Task: estimate the r²SCAN result for the (103) surface of NiTi7N8 (P21/m).
Answer: work function 3.39 eV

Task: estimate the r2SCAN+rVV10 result for Sc2SnSiSe6 (P-1).
Answer: density 4.48 g/cm³, energy above competing phases 22 meV/atom and cohesive energy 4.50 eV/atom

Q: What does r2SCAN+DMFT at 600 K with a fixed double counting give for NbMnP (#62) (double counting: fixed, bands: r2scan, kelvin: 600)?
A: The magnetic ions' share of the states at the poorer edge of the gap by DMFT, taken as 0 if there is no gap or a wide band sets it is 0.00 %.

Task: estimate the r²SCAN result for Fe6Rh2Pt (#164).
Answer: largest atomic moment 3.26 μB, magnetisation 2.06 T, size of the spin polarisation at Fermi level 65 % and lead of parallel spins over the best other order 65 meV per magnetic atom

Task: estimate the r2SCAN+rVV10 result for C3Sb5As (#12).
Answer: density 5.85 g/cm³, energy above competing phases 17 meV/atom, cohesive energy 4.45 eV/atom and states at Fermi level 0.07 per eV per atom

Task: estimate the r2SCAN+rVV10 result for AgSc2O2(PO4) (#14).
Answer: volume 11.9 Å³ per atom

Task: estimate the r2SCAN+U result for Li6Mn2O5F3 (C2/m).
Answer: theoretical band gap 1.23 eV

Q: What does r2SCAN+rVV10 give for Si2Se3 (#2)?
A: The net moment is 0.00 μB per atom.

Q: What does r²SCAN give for Cu13CrGe3S16 colusite?
A: The energy of formation is -0.45 eV per atom.

Task: estimate the r²SCAN result for Sr2TeO5 (#62).
Answer: energy of formation -2.33 eV per atom

Task: estimate the r2SCAN+U+rVV10 result for Bi3NiO6 (#2).
Answer: volume 14.7 Å³ per atom

Q: What does r²SCAN give for La3Hf4N3 (#1) (remark: the magnetic order is undecided)?
A: The largest atomic moment is 0.16 μB, the magnetisation is 0.00 T and the size of the spin polarisation at Fermi level is 0.00 %.

Q: What does r²SCAN give for FeCoAu2 (P4mm)?
A: The theoretical band gap is 0.00 eV.

Task: estimate the r2SCAN+U result for TiGeMoO6 (#12).
Answer: density 5.56 g/cm³ and energy above competing phases 189 meV/atom

Task: estimate the r²SCAN result for Mn4BeAlB4 (#71).
Answer: theoretical band gap 0.00 eV

Q: What does r2SCAN+U give for Cr5Nb2W2O18 (#113)?
A: The spin polarisation of a current along its best direction is 0.00 %, the largest altermagnetic splitting is 0.00 eV, the mean altermagnetic splitting is 0.000 eV and the lead of the best altermagnetic order over the best other is -1.6 meV per magnetic atom.

Q: What does r2SCAN+rVV10 give for Al3CO2 (#143) (treated as non-magnetic)?
A: The energy of formation is -1.84 eV per atom.

Q: What does r²SCAN give for a (110) slab of Mn2Pt2Al (#139)?
A: The surface energy is 1.53 J/m².

Q: What does r²SCAN give for rutile iron dioxide?
A: The volume is 9.8 Å³ per atom.
Experiment gives FeO2 (P1) a volume of 14.21 Å³/atom (diffraction).

Q: What does r2SCAN+rVV10 give for BaY2Bi2O (P4/mmm)?
A: The density is 7.11 g/cm³, the energy above competing phases is 91 meV/atom, the cohesive energy is 4.97 eV/atom and the states at Fermi level is 0.17 per eV per atom.

Task: estimate the r2SCAN+rVV10 result for RuIrTaSe6 (#163).
Answer: volume 19.8 Å³ per atom

Q: What does r2SCAN+rVV10 give for a (100) slab of Cd2SbAs (#29)?
A: The surface energy is 0.62 J/m².

Q: What does r²SCAN give for a (10-11) slab of IrTeO6 (#148)?
A: The work function is 5.79 eV.

Task: estimate the r²SCAN result for Ti3Mn4AlH (#47).
Answer: energy of formation -0.22 eV per atom